First-principles data

We ran DFT-r2SCAN on VCrSi4 (P6422) and found that its E$_f$ is -0.35 eV/atom. When BaF$_4$La$_2$O$_2$ (I4/mmm) is calculated with r2SCAN+rVV10, the volumetric mass density is 5.69 g cm⁻³, the formation energy ΔE$_{cp}$ relative to the most competing phases is 18 meV per atom and the atomization energy per atom is 6.41 eV/atom. We ran DFT-r2SCAN on Sc2Mg2Rh7P6 (Pn-3m) and found that its volumetric mass density is 7.05 g cm⁻³, its formation energy ΔE$_{cp}$ relative to the most competing phases is 23 meV per atom, its atomization energy per atom is 5.13 eV/atom and its DOS at E$_F$ is 0.31 per eV per atom. We ran VASP (PBE+U) on Ag(100)|MgO|NiO|NiO at +2% strain and found that its work function is 3.68 eV, its ΔE$_{ord}$ is 44.3 meV and its work of separation is 0.389 J/m2. When Ge with 35% Si, doped with 10^19.83 cm⁻³ Ga, grown at 900 °C is calculated with HSE (25% exact exchange in Si, 33% in Ge), the acceptor ionisation energy is 0.0244 eV. When NiZr$_3$ (Cmcm) is calculated with DFT-r2SCAN, the volumetric mass density is 6.93 g cm⁻³, the formation energy ΔE$_{cp}$ relative to the most competing phases is 5 meV per atom, the atomization energy per atom is 5.65 eV/atom and the DOS at E$_F$ is 1.11 per eV per atom. We ran our DFT code (PBEsol) on Ru: the Ru(0001) surface with 1 Cl, 1 O and 2 H added, structure 66ed1b and found that its total energy change from the initial state is -0.35 eV. When BiLaPd (P6$_3$mc) is calculated with r2SCAN+rVV10, the magnetic moment per atom is 0.00 μ_B/atom. When the CsNi$_2$S$_2$ (101) surface (I4/mmm) is calculated with DFT-PBE, the work function Φ is 3.76 eV. We ran DFT-r2SCAN on La$_2$MgO$_4$ (I4/mmm) and found that its volumetric mass density is 6.40 g cm⁻³ and its atomization energy per atom is 6.43 eV/atom. We ran a hybrid's calculation of manganese's light (HSE06 ΔSCF on r2SCAN+U's structure, scaled to measurement) on Li$_2$MgO$_4$Si (P2$_1$/c) and found that its Mn²⁺ emission energy is 2.27 eV. We ran DFT-r2SCAN on IrLaSi$_3$ (I4mm) and found that its magnetic moment per atom is 0.00 μ_B/atom. We ran HSE with exchange set by host (25% Si, 33% Ge) on Si, doped with 10^16.1 cm⁻³ In and 10^20 cm⁻³ Sn, grown at 610 °C with 10^0 bar of hydrogen (remark: an upper limit) and found that its log10 of the compensating charge concentration in cm⁻³ is 12. We ran DFT-PBE on the antiperovskite InLu$_3$N (110) surface (Pm-3m) and found that its surface energy σ is 1.46 J/m2. When crystalline ZrC (B$_1$) at C-richness level 0.26 is calculated with DFT-PBE, the average surface energy is 1.71 J/m2 and the average of the surface stress is 2.06 N/m. When CaFO$_8$P$_3$ (P2$_1$) is calculated with DFT-r2SCAN, the volumetric mass density is 2.65 g cm⁻³, the formation energy ΔE$_{cp}$ relative to the most competing phases is 5 meV per atom and the atomization energy per atom is 5.37 eV/atom. We ran DFT-r2SCAN on AuHoSi (P6$_3$mc) and found that its E$_f$ is -0.90 eV/atom. When a neutral O vacancy defect in zircon-type O$_4$SiZr (O-rich) is calculated with DFT-r2SCAN, the defect formation energy is 6.08 eV. We ran rev-vdW-DF2 on TiTe3 (P21/m) and found that its atomic volume is 28.9 Å³/atom. When I$_6$In$_2$Zr (P2$_1$/c) (gap: HSE06, wavelength: 589, thickness: 500) is calculated with HSE06 (with PBE's spin-orbit coupling added), the calculated offset of the smallest direct gap above the band gap in the presence of spin-orbit interaction is 0.01 eV. We ran DFT-r2SCAN on Ra2LaTaO6 (I4/m) and found that its formation energy ΔE$_{cp}$ relative to the most competing phases is -46 meV per atom. We ran DFT-HSE06 on LiInO2 (Pna21) and found that its calculated smallest direct gap is 3.20 eV. We ran DFT-HSE06 on Cs$_4$O$_5$Sb$_2$ (Amm2) and found that its calculated bandgap is 3.47 eV. We ran DFT-r2SCAN on the Ba$_3$O$_7$Ta$_2$ (001) surface (I4/mmm) and found that its surface energy σ is 0.44 J/m2. We ran VASP (PBE) on an Al$_3$InP$_4$ region 0.6 µm thick with a doping level of 1 × 10¹⁵ cm⁻³ (remark: an upper limit) and found that its log₁₀ of the tunnelling current density J$_t$ at the breakdown voltage is -20 A/cm². When diamond C(111) (θ_F = ⅔ ML, θ_H = ⅓ ML) under an applied strain of +1% is calculated with our DFT code (r2SCAN), the surface ionization potential is 6.66 eV and the vacuum level relative to the conduction band minimum is 2.35 eV. When the GeN$_4$Sn$_2$ (111) surface (Fd-3m) is calculated with r2SCAN+rVV10, the surface energy σ is 2.15 J/m2. We ran DFT-r2SCAN on Mg2NiSi (P63/mmc) and found that its E$_f$ is -0.16 eV/atom. When PPt$_6$Tl$_2$ (I4/mmm) is calculated with DFT-r2SCAN, the volumetric mass density is 16.96 g cm⁻³, the formation energy ΔE$_{cp}$ relative to the most competing phases is 49 meV per atom, the atomization energy per atom is 4.84 eV/atom and the DOS at E$_F$ is 0.38 per eV per atom. We ran DFT-r2SCAN on AsB (R3m) and found that its volumetric mass density is 5.21 g cm⁻³, its formation energy ΔE$_{cp}$ relative to the most competing phases is 25 meV per atom and its atomization energy per atom is 4.63 eV/atom. Experiment gives AsB (F-43m) a density of 5.22 g/cm³. When Si: the Si(001) surface with 3 Cl added and 2 Si removed, structure e0a314 is calculated with DFT-r2SCAN, the total energy change from the initial state is -0.31 eV. We ran HSE06+D3 on BrInO (Pmmn) and found that its calculated bandgap is 3.41 eV.